DFT results

Task: estimate the PET-OMat-S (machine-learned potential) result for TiSiCSn (Pmm2).
Answer: volume 17.7 A^3/atom

Q: What does PBE+D3(BJ) give for GaVAs2I2 (Cm)?
A: The DOS within ~0.2 eV of EF is 0.418 states/eV per atom, the spin polarisation near the Fermi level is 28.68 % and the maximum local spin moment is 0.736 Bohr magnetons.

Task: estimate the HSE result for ZrSnTe4 (P-3m1).
Answer: calculated Eg 0.00 eV

Task: estimate the RPBE result for iron (Fe) (Im-3m, #229) (ferromagnetic (001) planes stacked antiferromagnetically).
Answer: net magnetic moment μ 0.00 μB per atom
Experimentally, Fe (bcc, Im-3m) has a saturation moment per atom of 2.2 μB.